Calculated properties

Ga₂AlN₃ in No. 119, -0.75% biaxial strain parallel to (110)
functional: HSE
theoretical smallest direct gap: 3.788 eV
experiment: Ga2AlN3 (alloy, P63mc): band gap = 4.09 eV (film, photoluminescence peak)

sulvanite Cu₃NbTe₄ in No. 215
functional: PBEsol+DMFT
largest lasting moment of a d shell in the paramagnet: 0.056 μB
largest instantaneous moment of a d shell: 1.741 μB

LuOs₂Al₂B in No. 123
functional: HSE
lowest optical phonon at the zone centre (negative if imaginary): 23.35 cm⁻¹

Mg3IrAu2 in P4/mmm
functional: MACE-MPA-0 (machine-learned potential)
remark: without LO-TO splitting
top optical phonon: 289 cm-1